Crystal; Space group; System; Method; Result; measured
TiGeSi; #12; -; HISS; average DOS within approximately ±0.2 eV of the Fermi level 0.340 states/eV per atom; -
YAu2Cd; #225; -; HSE12s; "average DOS within approximately ±0.2 eV of the Fermi level 0.462 states/eV per atom; mean Fermi velocity ⟨v_F⟩ 8.506 10⁵ m/s"; -
Si3C; #156; at 5 GPa; PBEsol; "average DOS within approximately ±0.2 eV of the Fermi level 0.287 states/eV per atom; mean Fermi velocity ⟨v_F⟩ 6.520 10⁵ m/s; Drude plasma energy ħω_p averaged over directions 5.136 eV; in-plane Drude plasma frequency 5.611 eV; Drude plasma frequency for light polarized along c 4.023 eV; direction-averaged ρλ 13.67 10⁻¹⁶ Ω m²"; -
ScHf3Nb2; #189; in the ScHf3Zr2 lattice; PBEsol; "average DOS within approximately ±0.2 eV of the Fermi level 1.296 states/eV per atom; Drude plasma energy ħω_p averaged over directions 2.483 eV; in-plane Drude plasma frequency 2.487 eV; Drude plasma frequency for light polarized along c 2.477 eV; direction-averaged ρλ 17.32 10⁻¹⁶ Ω m²; in-plane ρλ product 17.50 10⁻¹⁶ Ω m²"; -
TiV2Si2C5; #156; -; r2SCAN+SOC; average DOS within approximately ±0.2 eV of the Fermi level 0.447 states/eV per atom; -
TaPt6Al; #123; -; TM; average DOS within approximately ±0.2 eV of the Fermi level 0.207 states/eV per atom; -
NbW3MoC5; #156; -; r2SCAN; average DOS within approximately ±0.2 eV of the Fermi level 0.258 states/eV per atom; -
CuAl2SeTe3; P1; -; HSE06; average DOS within approximately ±0.2 eV of the Fermi level 0.384 states/eV per atom; -
RuPd5; P-62m; -; HSEsol; average DOS within approximately ±0.2 eV of the Fermi level 1.093 states/eV per atom; -
LaCoP; #109; biaxially strained by -1.6% in the (001) plane; PBEsol+SOC; average DOS within approximately ±0.2 eV of the Fermi level 0.984 states/eV per atom; -
ZrTa; P4/nmm; on the lattice of ZrMo; PBEsol; "average DOS within approximately ±0.2 eV of the Fermi level 1.257 states/eV per atom; mean Fermi velocity ⟨v_F⟩ 4.374 10⁵ m/s; Drude plasma energy ħω_p averaged over directions 6.625 eV; in-plane Drude plasma frequency 7.137 eV; Drude plasma frequency for light polarized along c 5.457 eV; direction-averaged ρλ 5.794 10⁻¹⁶ Ω m²"; -
bcc Ta; -; -1.2% uniaxial deformation along [111]; PBEsol; "average DOS within approximately ±0.2 eV of the Fermi level 1.328 states/eV per atom; mean Fermi velocity ⟨v_F⟩ 6.074 10⁵ m/s; Drude plasma energy ħω_p averaged over directions 9.107 eV; in-plane Drude plasma frequency 9.106 eV; Drude plasma frequency for light polarized along c 9.111 eV; direction-averaged ρλ 4.121 10⁻¹⁶ Ω m²"; unstrained Ta (Im-3m): plasma energy = 7.2 eV (295 K, Drude fit), plasma energy = 6.2 eV
Zr3SiC; #221; -; BEEF-vdW; average DOS within approximately ±0.2 eV of the Fermi level 0.807 states/eV per atom; -
ordered Ta2.5Nb0.5C2; #83; at 1.5 GPa; LDA; average DOS within approximately ±0.2 eV of the Fermi level 0.423 states/eV per atom; -
ZrPd5; #65; -; LDA; average DOS within approximately ±0.2 eV of the Fermi level 0.427 states/eV per atom; -
LaHg3Al; #107; -; v2-sregTM; average DOS within approximately ±0.2 eV of the Fermi level 0.420 states/eV per atom; -
MgHfPdIn; #216; -; LDA; average DOS within approximately ±0.2 eV of the Fermi level 0.403 states/eV per atom; -
bcc Mo; -; biaxially strained by +1.6% in the (110) plane; vdW-DF-cx; "average DOS within approximately ±0.2 eV of the Fermi level 0.643 states/eV per atom; mean Fermi velocity ⟨v_F⟩ 7.732 10⁵ m/s; Drude plasma energy ħω_p averaged over directions 8.620 eV; direction-averaged ρλ 5.998 10⁻¹⁶ Ω m²; strain energy E_s 11.03 meV/atom; mean in-plane normal stress in the tension-positive convention 6.955 GPa"; "Mo (Im-3m): product of resistivity and mean free path = 7.7 10⁻¹⁶ Ω m² (film, 295 K, by Fuchs' model, Fuchs-Sondheimer fit of resistivity against thickness); unstrained Mo (Im-3m): plasma energy = 7.46 eV (by Drude fit to optical constants)"
Ta2WTi; #225; in the Ta2WCu lattice; MS2; "average DOS within approximately ±0.2 eV of the Fermi level 1.316 states/eV per atom; mean Fermi velocity ⟨v_F⟩ 5.057 10⁵ m/s"; -
PtNiSe4; #10; in the PtNiS4 lattice; r2SCAN+rVV10; average DOS within approximately ±0.2 eV of the Fermi level 0.441 states/eV per atom; -
CoZn; Pm-3m; -; LAK; "average DOS within approximately ±0.2 eV of the Fermi level 1.518 states/eV per atom; mean Fermi velocity ⟨v_F⟩ 2.732 10⁵ m/s; spin polarisation near the Fermi level -81.35 %"; -
ScLa2; #139; -; r2SCAN; "average DOS within approximately ±0.2 eV of the Fermi level 1.630 states/eV per atom; Drude plasma energy ħω_p averaged over directions 3.649 eV; in-plane Drude plasma frequency 3.846 eV; Drude plasma frequency for light polarized along c 3.217 eV; direction-averaged ρλ 13.35 10⁻¹⁶ Ω m²; in-plane ρλ product 11.88 10⁻¹⁶ Ω m²"; -
YZnIn2; #123; -; HISS; "average DOS within approximately ±0.2 eV of the Fermi level 0.233 states/eV per atom; mean Fermi velocity ⟨v_F⟩ 10.72 10⁵ m/s"; -
Zr2Al; I4/mcm; on the lattice of Zr2Si; PBEsol; "average DOS within approximately ±0.2 eV of the Fermi level 0.993 states/eV per atom; Drude plasma energy ħω_p averaged over directions 4.044 eV; in-plane Drude plasma frequency 3.715 eV; Drude plasma frequency for light polarized along c 4.631 eV; direction-averaged ρλ 11.29 10⁻¹⁶ Ω m²; in-plane ρλ product 13.24 10⁻¹⁶ Ω m²"; -